First-principles data

formula & space group & system & theory & result & lab value \\
\hline
Al2 Co3 Ge2 & Immm & (100) in-plane biaxial strain of +1% & HSE06 & density of states within about 0.2 eV of the Fermi level 0.254 states/eV per atom; energy relative to the unstrained cell 2.198 meV/atom; mean in-plane stress, positive in tension 2.986 GPa & - \\
As3 In4 N1 & P3m1 & 3 GPa & GFN1-xTB (tight binding) & volume 23.5 Å³ per atom & - \\
Ge3 Pb1 Si3 Sn1 & Pm & - & r2SCAN & density 5.228 g/cm³; mean distance to the nearest neighbour 2.474 Å; lattice constant a 5.874 Å; lattice constant b 4.121 Å; lattice constant c 8.242 Å; β of the conventional cell 90.24 ° & - \\
Al1 H1 Na1 P1 & P6₃mc & - & HSE06 & computed smallest direct gap 3.819 eV & - \\
RuC4O4 & Ibam & - & HSE06 & computed band gap 3.02 eV & - \\
B2 Ga3 P5 & Imm2 & - & PET-MAD-S 1.6+D3(BJ) (machine-learned potential) & volume 16.1 Å³ per atom & - \\
Al2 Cd1 S4 & P4̄2m & fixed MgAl₂S₄ cell & mTASK & computed band gap 4.42 eV & Al2 Cd1 S4 (I-4): optical gap = 3.94 eV (assuming a direct transition, at 85 K, from optical transmittance and reflectance, on a single crystal) \\
Al6Si5 & R-3c & -2.4% biaxial strain in the (0001) plane & MACE-MPA-0 (machine-learned potential) & lowest optical phonon at the zone centre (negative if imaginary) 62.21 cm⁻¹ & - \\
Au2 Co1 Sc3 & P4/mmm & - & PBEsol & transverse speed of sound in a polycrystal 2.130 km/s; elastic Debye temperature 274.4 K & - \\
InSnSb & F-43m & on the lattice of InSnBi & PBEsol+D3(BJ) & lowest optical phonon at the zone centre (negative if imaginary) 67.91 cm⁻¹ & - \\
C2 Mo1 Zr1 & R3m & - & r2SCAN+SOC & density of states within about 0.2 eV of the Fermi level 0.068 states/eV per atom & - \\
Hf1 Ni1 Pt1 Si2 & I4̄m2 & - & HSE12 & density of states within about 0.2 eV of the Fermi level 0.406 states/eV per atom & - \\
Cu4 Pb1 Sn1 Te6 & Cm & - & PET-OMat-S (machine-learned potential) & bulk modulus 44 GPa & - \\
Cd1 Hf1 N2 & I4₁/amd & - & HSE06 & mean electron effective mass 0.23 electron masses & - \\
Mo4AuC2As & P-6m2 & - & optB88-vdW & density of states within about 0.2 eV of the Fermi level 0.627 states/eV per atom & - \\
Hg5 S2 Se3 & Imm2 & - & PBEsol & volume 27.4 Å³ per atom & - \\